Simulation summary

We ran r2SCAN on NaZn2InTe4 in I-42m and found that its bulk modulus is 36 GPa.

We ran r2SCAN+U on Ca3Fe2Zr2SiO12 in I41/acd and found that its bulk modulus is 128 GPa.

We ran r2SCAN on CaAg2O4 in I41/a and found that its bulk modulus is 111 GPa.

We ran r2SCAN on ThSe in Fm-3m and found that its bulk modulus is 107 GPa. As measured, it has a bulk modulus of 125 GPa.

When BaIn3Sn2 in P-3m1 is calculated with r2SCAN+rVV10, the bulk modulus is 38 GPa.

When Hg2Cd in I4/mmm is calculated with r2SCAN, the bulk modulus is 40 GPa.

We ran r2SCAN on In3AlBi4 in P-43m and found that its bulk modulus is 38 GPa.

When Dy3Se2 in R-3m is calculated with r2SCAN+rVV10, the bulk modulus is 72 GPa.

We ran r2SCAN on Li3Sc2 in I4/mmm and found that its bulk modulus is 28 GPa.

We ran r2SCAN on Ti4CN in P21/c and found that its bulk modulus is 205 GPa.

When M'-TmTaO4 is calculated with r2SCAN+rVV10, the bulk modulus is 170 GPa.

When rhombohedral BiFeO3 is calculated with r2SCAN+U, the bulk modulus is 112 GPa. Measurements on it find a bulk modulus of 100 GPa (powder, synchrotron XRD in a diamond anvil cell at room temperature).